Calculations on Mg2GdAg (I4/mmm) (at 3 GPa) with DFT-PBEsol yield a ΔV/V0 of -5.014 %.

Calculations on trigonal Sn2VHfS8 (#156) (+0.5% isotropic strain within the (0001) plane) with PBEsol+DMFT yield a largest persistent d-electron local moment in the paramagnet of 1.062 μ_B, a largest unscreened (instantaneous) d-shell local moment of 1.939 μ_B and a QP mass enhancement of 1.985.

With r2SCAN+D3(BJ), we obtain for triclinic C5H7N11O6 (#2) (at 4 GPa) a volume per atom of 8 A^3/atom. In the lab, C5H7N11O6 (P-1) at ambient pressure shows a volume of 9.97 Å³/atom (150 K, diffraction).

With hybrid DFT (HSE06), we obtain for tetragonal RuSrBa2Se6 (#87) a largest local magnetic moment (spin contribution) of 0.042 μ_B.

With r2SCAN+D3(BJ)-ATM, we obtain for orthorhombic IrTi5 (#65) an enthalpy of formation of -0.4 eV/atom.

Calculations on DyCo3B2 (P6/mmm) with PBEsol+U yield a magnetic moment of 0.8 μB/atom. As measured, it has a saturation moment per atom of 1.573 μB (magnetization at 4.2 K up to 7 T).

With DFT-PBEsol, we obtain for hexagonal Ga5PtSc3 (#189) an a of 6.634 Å, a c-axis lattice parameter of 4.066 Å, a density of 7.272 g/cc and a mean distance to the closest neighbouring atom of 2.635 Å.

Calculations on tetragonal CdGeN2 (#122) with SCAN0 yield a volume per atom of 13 A^3/atom.

With hybrid DFT (HSE06), we obtain for Ba4SnGe3O12 (P1) (+2% biaxial strain in the (001) plane) a calculated bandgap of 4.7 eV.

Calculations on trigonal CoFeSi (#156) (+2% equibiaxial strain in (11-20), other strain components zero) with DFT (r2SCAN) yield an electronic density of states near the Fermi level (within about 0.2 eV) of 0.271 states/eV per atom, a spin polarisation in the vicinity of the Fermi level of 74.09 % and a largest local magnetic moment (spin contribution) of 2.879 μ_B.

With hybrid DFT (HSE06), we obtain for hexagonal MoTe2 (+0.75% isotropic strain within the (11-20) plane) a calculated direct band gap of 1.378 eV. When MoTe2 (P63/mmc) is measured, the smallest direct gap is 1.06 eV (roughly, as the A exciton's energy, at an unstated temperature, by spectroscopic ellipsometry, on exfoliated multilayer flakes).

With rev-vdW-DF2, we obtain for trigonal VTiHfTe6 (#156) (+0.8% isotropic strain within the (0001) plane) a calculated bandgap of 0.0 eV.

Calculations on B1 MgTe (uniaxially strained by +1% along [001]) with mBEEF yield a calculated direct band gap of 2.719 eV. Experiment gives unstrained MgTe (F-43m) a band gap of 3.5 eV (quoted in the Experimental column of Table 1).

With DFT-PBEsol, we obtain for orthorhombic FeNb3ZrN5 (#44) a volume per atom of 11 A^3/atom.

Calculations on gamma′-AlNi3 (uniaxial ε_[111] = +1.6%, ε⊥ = 0) with vdW-DF2 yield a calculated bandgap of 0.0 eV. Experiment gives unstrained AlNi3 (Cu3Au type, Pm-3m) a band gap of 0 eV (a metal, no gap).

With DFT (r2SCAN), we obtain for hexagonal TlZr5 (#189) a density of 7.903 g/cc, a mean distance to the closest neighbouring atom of 3.151 Å, an a of 5.547 Å, a c-axis lattice parameter of 5.209 Å and a shortest interatomic distance involving Tl of 3.164 Å.

Calculations on trigonal AlGa5N3As3 (#156) with PBEsol+D3 (remark: doubtful: it includes the strain energy of another functional's geometry) yield an enthalpy of formation of -0.2 eV/atom.

With MACE-MPA-0 (machine-learned potential), we obtain for orthorhombic Zn2CdSTe2 (#21) (-2% isotropic strain within the (001) plane) a volume per atom of 25 A^3/atom.

Calculations on monoclinic Cr6C5 (#12) with DFT-PBEsol yield a density of 6.283 g/cc, a mean distance to the closest neighbouring atom of 1.886 Å, an a of 4.948 Å, a lattice constant b of 8.589 Å, a c-axis lattice parameter of 4.912 Å and an angle β between the conventional lattice vectors a and c of 109.6 °.

Calculations on cubic Al2Pu (#227) with MACE-MPA-0 (machine-learned potential) (remark: not the ground state) yield a volume per atom of 20 A^3/atom.

Calculations on In3BP4 (Amm2) with DFT-PBEsol yield a volume per atom of 22 A^3/atom.

Calculations on Pb2RuTaO6 (P4/mmm) with DFT (r2SCAN) yield an a of 4.022 Å, a c-axis lattice parameter of 8.021 Å, a density of 10.14 g/cc, a mean distance to the closest neighbouring atom of 2.128 Å, a minimum distance from Ru to its nearest neighbors of 2.011 Å and a longest Ru–neighbour distance in the first coordination sphere of 2.049 Å.

With DFT (r2SCAN), we obtain for cubic GaSe (#225) a volume per atom of 20 A^3/atom. Experiment gives GaSe (P63/mmc) a volume of 24.24 Å³/atom (diffraction).

With DFT (r2SCAN), we obtain for InGa6As7 (R3m) a density of 5.323 g/cc, a mean distance to the closest neighbouring atom of 2.463 Å, an a of 4.051 Å, a c-axis lattice parameter of 69.63 Å and an average distance from the As site to its 4 nearest neighbors of 2.484 Å.

Calculations on monoclinic NbZr5C5 (#12) with HSEsol yield a volume per atom of 13 A^3/atom.

With DFT (r2SCAN), we obtain for monoclinic Li2Ge2S3 (#12) an enthalpy of formation of -0.7 eV/atom.

Calculations on MgB2GeO6 (R-3) with hybrid DFT (HSE06) yield a calculated direct band gap of 6.833 eV and a harmonic average of the effective mass of holes over crystal directions of 1.398 m₀.

Calculations on tetragonal TiAlAgTe4 (#82) with MACE-MPA-0 (machine-learned potential) yield an enthalpy of formation of -0.4 eV/atom.

With r2SCAN+D3(BJ), we obtain for CO2-III (Cmce) a lowest Γ-point phonon frequency excluding acoustic modes (imaginary reported as negative) of 61.16 cm^-1.

Calculations on Sb2Se2Te (R3m) (+3.6% shear strain between [11-20] and [0001]) with EV93 yield a calculated bandgap of 0.6 eV.

Calculations on In2AlSe4 (I-4) (-0.75% biaxial strain in the (001) plane) with DFT (r2SCAN) yield an electronic density of states near the Fermi level (within about 0.2 eV) of 0.331 states/eV per atom, a strain energy of 0.204 meV per atom and an average in-plane stress (σxx + σyy)/2 (tensile > 0) of -0.170 GPa.

With WC, we obtain for tetragonal InAuPd2 (#123) a calculated bandgap of 0.0 eV.